a (11-20)-oriented rhombohedral LuScSbBi surface in R3m (8.6 Å film) was studied in PBE, where its surface energy per unit area equals 0.93 J/m².
Within HSE03, a (010)-oriented monoclinic VNbO5 surface in Cm (9.2 Å film) is found to have an E_vac − E_CBM of 4.71 eV.
Within r2SCAN, a (100)-oriented orthorhombic RuC2 surface in Pmmn (6.4 Å film) is found to have a mean NN distance of 1.632 Å, a distance between the top and bottom atomic planes of the slab of 4.971 Å and a closest atom–atom distance of 1.330 Å.
A neutral Se-on-Bi antisite in rhombohedral BiNaSe2 in R3m (32-atom cell, from the pure elements) was studied in PBEsol, where its formation enthalpy equals 1.68 eV.
Within PBE, a neutral Ga-on-Al antisite (site 5 of 5) in Ga3Al5As8 in P3m1 (48-atom cell) is found to have a mean outward displacement of first-shell atoms from the defect site of 0.008 Å and a maximum displacement of a host atom from its unrelaxed position of 0.014 Å.
A two-dimensional structure of SnZrTiS6 was studied in WC, where its E_vac − E_CBM equals 5.60 eV.
Within LDA, Al in Fm-3m is found to have a density of electronic states g(E) within roughly 0.4 eV on either side of the Fermi level of 0.425 states/eV per atom, a polarization-averaged intraband plasma energy of 12.67 eV and a bulk resistivity × MFP, directional mean of 4.900 10⁻¹⁶ Ω m². As measured, it has a plasma energy of 15.3 eV (Drude fit to optical data) and a product of resistivity and mean free path of 7.6 10⁻¹⁶ Ω m² (single crystal, by Fuchs' model, residual resistivity against thickness).
Within PBE, a (010)-oriented orthorhombic GeSi5 surface in Imm2 (11.6 Å film, hydrogen-capped) is found to have a calculated lowest direct bandgap of 0.947 eV.